First-principles data

When Mo5B2Si (I4/mcm) is calculated with AM05, the density of states within about 0.4 eV of the Fermi level is 0.615 states/eV per atom. We ran DFT-PBEsol on Ga2InN2As (P3m1, no. 156) (external pressure of 6 GPa) and found that its density of states within about 0.2 eV of the Fermi level is 0.175 states/eV per atom. When InGaAsSb (Pm, no. 6) (+4.5% [100]/[010] shear strain) is calculated with DFT-PBE, the energy relative to the unstrained cell is 4.885 meV/atom and the shear stress is 1.190 GPa. We ran PBE+D3(BJ) on telluronevskite (Bi3TeSe2) and found that its computed band gap is 0.00 eV. We ran DFT (LDA) on D022 TaAl3 (I4/mmm) (-1% uniaxial strain along [110]) and found that its density of states within about 0.2 eV of the Fermi level is 0.145 states/eV per atom, its energy relative to the unstrained cell is 1.555 meV/atom and its uniaxial stress, positive in tension is -3.421 GPa. When AuInSe2 (P3m1, no. 156) is calculated with DFT-PBE, the density of states within about 0.2 eV of the Fermi level is 0.190 states/eV per atom and the mean Fermi velocity is 3.777 10⁵ m/s. We ran DFT (LDA) on lead zirconate titanate 50/50 (Amm2, no. 38) and found that its formation energy is -2.72 eV/atom. We ran DFT (r2SCAN) on rock-salt LiCl (Fm-3m) and found that its volume is 16.9 Å³/atom. In experiments on it, the volume is 17.00 Å³/atom (diffraction).